{"formula": "cubic SrTiO3", "case": "+2% [001] uniaxial strain, lateral dimensions fixed", "xc": "r2SCAN", "energy relative to the unstrained cell [meV/atom]": 4.558, "uniaxial stress, positive in tension [GPa]": 6.335}
{"formula": "monoclinic Be3CdO4", "sg": "Pm", "xc": "r2SCAN+rVV10", "calculated band gap [eV]": 2.22}
{"formula": "monoclinic PdAu3Sn2", "sg": "C2/m", "xc": "PET-MAD-S 1.6 (machine-learned potential)", "volume [Å³ per atom]": 20.4}
{"formula": "SnSi2Ge3", "sg": "P3m1", "case": "+3% biaxial strain in the (0001) plane, other dimensions held", "xc": "PBE", "density of states within about 0.2 eV of the Fermi level [states/eV per atom]": 0.048}
{"formula": "Nb3Ag", "sg": "P2/m", "xc": "r2SCAN", "mean distance from the Nb site to its first shell of neighbours [Å]": 3.014}
{"formula": "W", "xc": "PET-OMAD-S (machine-learned potential)", "volume [Å³ per atom]": 15.7, "measured": "volume = 15.85 Å³/atom (298 K, diffraction)"}
{"formula": "tetragonal ScInN2", "sg": "P4/mmm", "case": "-3% [110] uniaxial strain, lateral dimensions fixed", "xc": "PBEsol", "energy relative to the unstrained cell [meV/atom]": 13.00, "uniaxial stress, positive in tension [GPa]": -12.25}
{"formula": "trigonal Cd2SeTe", "sg": "P3m1", "case": "+3% isotropic strain within the (0001) plane", "xc": "PBE0@PBE", "calculated band gap [eV]": 1.51}
{"formula": "AlN", "case": "-1.5% isotropic strain within the (0001) plane", "xc": "PBE", "lowest optical phonon at the zone centre (negative if imaginary) [cm⁻¹]": 231.4, "mean electronic relative permittivity": 4.510, "measured": "unstrained AlN (P63mc): electronic permittivity = 4.6"}
{"formula": "tetragonal HfO2", "case": "at 4 GPa", "xc": "PBEsol", "volume [Å³ per atom]": 10.6, "measured": "HfO2 (P21/c) at ambient pressure: volume = 11.53 Å³/atom (diffraction)"}
{"formula": "cubic NbC", "sg": "F-43m", "case": "at 10 GPa", "xc": "WC", "volume [Å³ per atom]": 13.3, "measured": "NbC (Fm-3m) at ambient pressure: volume = 11.16 Å³/atom (diffraction)"}
{"formula": "triclinic InAl2Sb3", "sg": "P1", "case": "[001] axis strained uniaxially by +1.5%", "xc": "PBE", "remark": "doubtful: it relaxed to a cell whose proportions differ from the given one's by over 8%", "hole mass (harmonic mean over directions) [m_e]": 0.082, "energy relative to the unstrained cell [meV/atom]": 1.549, "uniaxial stress, positive in tension [GPa]": 1.013}
{"formula": "LaBiAl2O6", "sg": "R32", "xc": "SCAN", "calculated smallest direct gap [eV]": 2.958}
{"formula": "WMo", "sg": "R-3m", "case": "at 9 GPa", "xc": "PBEsol", "remark": "without LO-TO splitting", "top optical phonon [cm⁻¹]": 247}
{"formula": "monoclinic Sr2ZrPbO6", "sg": "C2/m", "xc": "SevenNet-0 (machine-learned potential)", "bulk modulus [GPa]": 124}
{"formula": "Nb3W3Co6Pt", "sg": "Cm", "xc": "AM05", "calculated band gap [eV]": 0.00}
{"formula": "orthorhombic LiCuO", "sg": "Cmcm", "xc": "HSE06", "calculated band gap [eV]": 2.15}
{"formula": "ZnTe", "case": "(001) biaxial strain, ε_∥ = +2.4%, ε_⊥ = 0", "xc": "PBE0", "calculated band gap [eV]": 2.22, "measured": "unstrained ZnTe (F-43m): band gap = 2.26 eV (bulk)"}
{"formula": "trigonal SnPtS4", "sg": "P3m1", "case": "[11-20] axis strained uniaxially by -0.8%", "xc": "PET-OMat-S+D3(BJ) (machine-learned potential)", "volume [Å³ per atom]": 20.2}
{"formula": "tetragonal BaCaHf2O6", "sg": "P4/mmm", "xc": "r2SCAN", "density [g/cm³]": 7.431, "mean distance to the nearest neighbour [Å]": 2.233, "lattice constant a [Å]": 5.843, "lattice constant c [Å]": 4.126, "mean distance from the Ca site to its 12 nearest neighbours [Å]": 2.903}
{"formula": "MoReS2Te2", "sg": "Imm2", "case": "+2% biaxial strain in the (001) plane, other dimensions held", "xc": "PBEsol", "calculated band gap [eV]": 0.00}
{"formula": "alpha-Al2O3", "case": "-1.2% isotropic strain within the (0001) plane", "xc": "GLLB-SC", "remark": "doubtful", "hole mass (harmonic mean over directions) [m_e]": 1.584}
{"formula": "hexagonal WSn2", "sg": "P6_222", "xc": "PBEsol", "calculated band gap [eV]": 0.00}
{"formula": "CSiO4", "sg": "F-43m", "xc": "PBE", "volume [Å³ per atom]": 13.5}